Compound; Symmetry; System; expt.; Method; Remark; Calculated band gap [eV]
O2Ti; P3121; lattice parameters set to SnO2 values; unstrained O2Ti (phase not stated): band gap = 3.05 eV (at T above 800 K); HSE06 hybrid DFT; -; 5.22
2H-AgCoO2; -; -; -; vdW-DF; -; 0.43
CuN2RbTi; P-4m2; -; -; SCAN; -; 1.06
Ta2Nb2CN3; Cm; +3% uniaxial strain along [100]; -; DFT (PBE); -; 0.00
LiNbS3; R-3; under uniaxial strain of -1.5% in the [1-100] direction; -; WC; -; 0.75
Ag2Ni3Sn2; C2/m; -; -; rSCAN; -; 0.00
Al2NP; P-6m2; -; -; PBE+D3(BJ); doubtful: it relaxed to a cell whose proportions differ from the given one's by over 8%; 0.32
fcc Ni; -; -0.75% (001) biaxial strain; unstrained Ni (Fm-3m): band gap = 0 eV (a metal, no gap); DFT (PBEsol); -; 0.00